DFT results

formula	symmetry	functional	result	experiment
lacunar spinel V4AlS8	#216	RPBE	unit cell dimension a 9.833 Å	a = 9.656 Å (X-ray powder diffraction)
cubic perovskite ZrBaO3	-	PBE+D3	atomic volume 15 Å³/atom	volume 14.73 Å³/atom (diffraction)
orthorhombic Au3Hf	#59	BEEF-vdW, with its ensemble's spread	enthalpy of formation -0.4 eV/atom	-
orthorhombic Ru2Si3	-	PBEsol	enthalpy of formation -0.7 eV/atom	-